Computed values

With SevenNet-l3i5 (machine-learned potential), we obtain for orthorhombic Nb-In-Al compound Nb12InAl3 (Pmmm) (ε_[010] = -1.5%, uniaxial) a volume of 17.9 Å³/atom. With DFT-PBEsol, we obtain for orthorhombic barium chromium oxide (BaCr2O5) (Pmmn) a volume of 13.8 Å³/atom. With DFT-r2SCAN, we obtain for cubic V-Re-Fe compound VReFe4 (F-43m) ((001) biaxial strain, ε = -1%) (remark: doubtful) a volume of 12.3 Å³/atom. With DFT-HSE06, we obtain for orthorhombic Cd2Y4Au4ZnAgIn6 (Imm2) a volume of 22.4 Å³/atom. With DFT-HSE06, we obtain for rhombohedral scandium indium sulfide (ScIn3S6) (R32) (ordered, space group R32, 50% unlike pairs) a volume of 21.9 Å³/atom. Calculations on UFe4Al (F-43m) with MACE-MPA-0 (machine-learned potential) yield a volume of 14.1 Å³/atom. Calculations on monoclinic Ba-Mg-Ag-Au compound BaMgAg2Au3 (C2) with DFT-r2SCAN yield a volume of 21.4 Å³/atom. Calculations on trigonal CdMg7S6Se2 (P3m1) with MACE-MPA-0 (machine-learned potential) yield a volume of 24.6 Å³/atom. With DFT-PBEsol, we obtain for trigonal tungsten molybdenum nitride (WMo5N3) (P3m1) ((0001) biaxial strain, ε = +2%) a volume of 12.0 Å³/atom. With rev-vdW-DF2, we obtain for trigonal Ga5Al3TeSe7 (P3m1) (under an applied pressure of 3 GPa) a volume of 23.7 Å³/atom. With PET-OMAD-S+D3(BJ) (machine-learned potential), we obtain for tetragonal SiH8 (I-4m2) (under an applied pressure of 2 GPa) a volume of 7.6 Å³/atom. Calculations on zinc-blende InSb (F-43m) (-0.8% biaxial strain in the (110) plane) with TPSS yield a volume of 35.5 Å³/atom. Measurements on unstrained InSb (F-43m) find a volume of 34.12 Å³/atom (diffraction). Calculations on Cd6S2Se3Te (Pm) (+1.6% uniaxial strain along [001]) with DFT-PBEsol yield a volume of 28.1 Å³/atom. Calculations on tetragonal Fe-Cu-Al compound FeCuAl (P4/nmm) (parallel magnetic moments) with DFT-PBEsol yield a volume of 11.9 Å³/atom. Calculations on cubic vanadium silicide (VSi4) (Im-3m) with DFT (LDA) yield a volume of 15.4 Å³/atom. Calculations on triclinic silver gold cadmium oxide (Ag3AuCd2O8) (P-1) ((010) biaxial strain, ε = -1.2%) with DFT-PBEsol yield a volume of 12.2 Å³/atom. With DFT (LDA), we obtain for rock-salt indium monotelluride (ε_[110] = +2%, uniaxial) a volume of 28.3 Å³/atom. Experimentally, unstrained InTe (Fm-3m) has a volume of 29.22 Å³/atom (diffraction). Calculations on trigonal BiSCl (bismuth sulfochloride) (P3m1) with rev-vdW-DF2 yield a volume of 28.1 Å³/atom. When BiSCl (Pnma) is measured, the volume is 25.79 Å³/atom (diffraction). With DFT-r2SCAN, we obtain for HfZr3P4 (P-6m2) a volume of 18.5 Å³/atom. Calculations on cubic Ag-W compound AgW3 (Fm-3m) with PET-OMat-S (machine-learned potential) yield a volume of 16.4 Å³/atom. Calculations on vacancy-ordered double perovskite rubidium hexachloroplatinate ((001) biaxial strain, ε = +0.5%) with vdW-DF2 yield a volume of 29.1 Å³/atom. In the lab, unstrained Rb2PtCl6 (Fm-3m) shows a volume of 26.81 Å³/atom (diffraction). Calculations on BaSr3Zr4O12 (P-42m) with DFT-r2SCAN yield a volume of 14.2 Å³/atom. Calculations on ScTiHf2Pd12 (I4/mmm) (-1% uniaxial strain along [100]) with DFT-r2SCAN yield a volume of 15.4 Å³/atom. Calculations on In6AlAs6Bi (R3m) with SOGGA yield a volume of 28.4 Å³/atom.